| Formula | Symmetry | Case | Method | Remark | Result | lab value |
|---|---|---|---|---|---|---|
| hexagonal InAlTe3 | No. 194 | external pressure of 6 GPa | PBE+D3(BJ) | doubtful | density of electronic states g(E) within roughly 0.2 eV on either side of the Fermi level 0.138 states/eV per atom | - |
| hexagonal InS (indium monosulfide) | No. 194 | - | r2SCAN+D3(BJ) | - | calculated bandgap energy 1.25 eV | InS (orthorhombic, Pnnm): band gap 2.07 eV (4.2 K) |
| MnP-type MnAs | Pnma | - | PBE | not the ground state | mass density 7.040 g/cm^3; mean nearest-neighbour distance 2.436 Å; unit cell dimension a 5.623 Å; b-axis lattice constant 3.539 Å; lattice parameter c 6.158 Å; average Mn-site bond length (6 nearest neighbors) 2.517 Å | a = 5.723, b = 3.672, c = 6.367 Å (diffraction, on the paper's own axes); MnAs (P63/mmc): density 6.18 g/cm³ |
| tetragonal LaRu2As2 | No. 139 | constrained to the LaRu2Si2 lattice | PBE | - | ρλ along the c-axis 10.36 10⁻¹⁶ Ω m² | - |